Calculations on Nb2W3Mo2 (Fmm2) with MACE-MPA-0 (machine-learned potential) yield a formation energy of -0.03 eV/atom.
Calculations on Zr_W (site 3 of 4) in ordered W₀.₈₇₅Mo₀.₁₂₅ (No. 12) (substituted fraction x = 1/21) with LAK yield a density of states within about 0.4 eV of the Fermi energy of 0.380 states/eV per atom.
When bulk ZrO2 (P21/c) is measured, the band gap is 5.5 eV. Calculations on monoclinic zirconium oxide (0 0 1) (No. 14) (thickness t = 7.8 Å) with HSE06@PBE yield a calculated band gap Eg of 5.77 eV.
With DFT (PBEsol), we obtain for C_N (next to 3 Al and 1 In) in ordered In₀.₅Al₀.₅N (No. 8) (at a (101̄0) biaxial strain of +1% (ordered structure's axes), site fraction 1/16) a cell parameter a of 5.692 Å, a b of 3.340 Å, a lattice parameter c of 5.503 Å, a mean distance between the dopant and its 4 nearest neighbours of 2.051 Å and a relative change in mean atomic volume of 0.153 %.
With DFT (LDA), we obtain for Se_Sn[0] (next to 3 S and 3 Se) in HfSn₂S₄Se₂ (No. 156) (36-atom cell, chemical potentials of the pure elements) a defect formation enthalpy ΔHf of 1.61 eV.
Calculations on B_C (next to 2 Hf and 4 Ta) in Hf₃Ta₂C₅ (No. 71) (20% B-doped) with WC yield a density of states within about 0.4 eV of the Fermi energy of 0.228 states/eV per atom.
Experimentally, CoAl2O4 (Fd-3m) has an ordered moment of 1.9 μB (spinel, for Co, 3 K, neutron powder diffraction). Experimentally, CoAl2O4 (Fd-3m) has a band gap of 3.9 eV (powder, nanostructure, diffuse reflectance). With PBE0, we obtain for cobalt blue (CoAl₂O₄) a calculated maximum bandgap in the neighbourhood of the Fermi energy of 5.895 eV, a calculated HOMO-LUMO energy gap ΔEHL of 5.895 eV and a largest single-site spin moment (m_max) of 2.501 μB.
Calculations on V_Al[0] in RuAl₂ (No. 139) (27-atom supercell) with DFT (r2SCAN) yield a calculated HOMO-LUMO energy gap ΔEHL of 0.000 eV.
With DFT (PBE), we obtain for Pb_Al in ordered Ga₀.₅Al₀.₅N (No. 160) (substituted fraction x = 1/7) (remark: doubtful: it includes the strain energy of another functional's geometry) a ΔE_sub of 5.55 eV.
Experimentally, bulk CdCl2 (R-3m) has a band gap of 6.4 eV (single crystal, near-normal-incidence reflectance). Calculations on an isolated sheet of cadmium(II) chloride (No. 166) (2-layer-thick film) with HSE06@PBE yield a calculated minimum direct energy gap of 5.095 eV.
With PW91, we obtain for Sc2AsPO8 (I-4m2) a calculated band gap Eg of 4.01 eV.
With PET-OMAD-S (machine-learned potential), we obtain for Cu3Ti-type Cu₃Sn (1 0 0) (thickness t = 4.3 Å) a surface energy σ of 1.02 J/m².
Calculations on Se_C in delta-tungsten monocarbide (-3% biaxial strain in the (0001) plane, 1/18 doping) with DFT (LDA) (remark: doubtful: it includes the strain energy of another functional's geometry) yield a ΔE_sub of 4.88 eV.
With MACE-MPA-0 (machine-learned potential), we obtain for a neutral Co vacancy in CoPd3 (Pm-3m) (32-atom cell, Co-rich) a defect formation enthalpy ΔHf of 0.74 eV.
Calculations on the (11-20) surface of NaBiS2 (R-3m) (8.1 Å film) with DFT (PBEsol) yield an ionization energy of 4.79 eV.
Calculations on a (001)-oriented slab of strontium monotelluride (ca. 13 Å thick, outermost strontium exchanged for tin) with HSE06@PBE yield an electron affinity χ of 3.91 eV.
Experiment gives In6S7 (P21/m) a = 9.088 Å (on the paper's own axes). Calculations on hexaindium heptasulfide (No. 11) with DFT (PBEsol) yield a cell parameter a of 9.054 Å, a b of 3.875 Å, a lattice parameter c of 17.09 Å, a calculated density of 5.169 g/cm3, an average nearest-neighbor distance ⟨dNN⟩ of 2.600 Å and a β angle of the conventional unit cell of 101.8 °.
Calculations on Ge substituting for Si in ZnSnSi2O7 (C2) (1 in 6) with PET-OMat-S+D3(BJ) (machine-learned potential) yield a ΔE_sub of 3.46 eV.
With PET-OMAD-S (machine-learned potential), we obtain for In₃Al₂BN₆ (No. 157) a volume of 12.0 Å3/atom.
Experiment gives SnO2 (P42/mnm) an ionisation energy of 8.6 eV. Calculations on columbite-type stannic oxide (0 0 1) (thickness t = 10.5 Å) with DFT (PBEsol) yield an ionization energy of 7.32 eV.
With PBE+D3(BJ), we obtain for BiSb3Se2Te4 (Cm) an isotropic shear modulus μ (Hill approximation) of 23.62 GPa and a modulus of elasticity (Hill average) of 58.72 GPa.
With DFT (PBE), we obtain for KMg₂Zn₂AsO₃ (No. 38) a formation energy of -1.35 eV/atom.
With PBE+D3(BJ), we obtain for Te_I (next to 2 Cd) in ordered Cd₀.₅Hg₀.₅I₂ (No. 115) (25% Te-doped) a calculated maximum bandgap in the neighbourhood of the Fermi energy of 0.581 eV and a calculated HOMO-LUMO energy gap ΔEHL of 0.000 eV.
With DFT (PBE), we obtain for V_W[0] in a sheet of WSSe (36-atom supercell) (remark: doubtful) an ionization energy of 4.85 eV.